Computed values

We ran RPA@r²SCAN on NaCdF₃ (space group Pm3̄m, no. 221) and found that its ΔH_f is -2.39 eV atom⁻¹.
We ran HSEsol on Co₂Cu₂NiAl₅ (space group P1̄, no. 2) and found that its mean density of states in a window of roughly ±0.4 eV centred on E_F is 0.326 states/eV per atom.
We ran PET-MAD-S 1.6 (machine-learned potential) on AgAuGa₂Se₄ (space group Ama2, no. 40) and found that its ΔH_f is -0.40 eV atom⁻¹.
We ran r2SCAN meta-GGA on Sr2PtIn3Ga4 (space group P-4m2) and found that its ΔH_f is -0.50 eV atom⁻¹.
When Ba₂TaNbO₇ (space group Amm2, no. 38) (in the Sr₂TaNbO₇ lattice) is calculated with DFT (PBEsol), the hole effective mass (harmonic mean over directions) is 1.603 m_0.
We ran r²SCAN+D3(BJ) on C24H18N6 (space group P-1) (at 0.5 GPa) and found that its volume per atom is 9.3 Å³ per atom. Experiment gives C24H18N6 (P-1) at ambient pressure a volume of 10.20 Å³/atom (298 K, diffraction).
When Cd2Zn4Se3Te3 (space group P3m1) is calculated with Stillinger-Weber (force field), the K_0 is 59 GPa.
We ran PBEsol+D3(BJ) on Ga₂AlNAs₂ (space group P3̄m1, no. 164) (in the In₂AlNAs₂ lattice) and found that its mean density of states in a window of roughly ±0.2 eV centred on E_F is 0.419 states/eV per atom.
When Mg₂Cd₃S₃Se₂ (space group Imm2, no. 44) (under uniaxial strain of -1% in the [001] direction) is calculated with r²SCAN+rVV10, the computed band gap is 1.84 eV.
When CuMn₂Se₄ (space group C2/m, no. 12) is calculated with MACE-MPA-0 (machine-learned potential), the volume per atom is 19.7 Å³ per atom.
When Fr₃HF₂ (space group P3̄m1, no. 164) is calculated with PET-MAD-S 1.6+D3(BJ) (machine-learned potential), the C44 is 11.65 GPa, the ν_H is 0.296, the longitudinal wave speed c_L in a polycrystal is 2.347 km/s, the polycrystalline transverse sound velocity is 1.264 km/s and the elastic-constant Debye temperature T_D is 135.2 K.
We ran HSE06+D3 on WSe₂ (tungsten diselenide) (space group P6̄m2, no. 187) ((0001) biaxial strain, ε = -1.5%) and found that its computed minimum direct band gap is 2.325 eV, its E(ε) − E(0) is 7.538 meV/atom and its mean in-plane stress (negative in compression) is -3.886 GPa. When unstrained WSe2 (2H, P63/mmc) is measured, the smallest direct gap is 1.71 eV (77 K, A exciton transition energy, exciton binding not added).
When Sc₂PdSb₃ (space group P4̄m2, no. 115) ((001) biaxial strain, ε = -1.5%) is calculated with SevenNet-l3i5 (machine-learned potential) (remark: doubtful: it relaxed to a cell whose proportions differ from the given one's by over 8%), the E(ε) − E(0) is 4.639 meV/atom and the mean in-plane stress (negative in compression) is -2.192 GPa.
When Ca₂ScAgS₄ (space group P2/m, no. 10) (under uniaxial strain of -1.2% in the [100] direction) is calculated with HSE06 hybrid DFT, the volume per atom is 21.0 Å³ per atom.
We ran HSE06 hybrid DFT on CsAuO (space group Cmcm, no. 63) and found that its ΔH_f is -0.82 eV atom⁻¹.
We ran r2SCAN meta-GGA on CuGePSe (space group R3m, no. 160) ((101̄0)-plane biaxial strain: +1.5%, cell clamped out of plane) and found that its avg. NN distance r_NN is 2.301 Å, its distance from germanium to the closest atom in its first coordination shell is 2.381 Å and its longest Ge–X distance (X = first-shell neighbor) is 2.446 Å.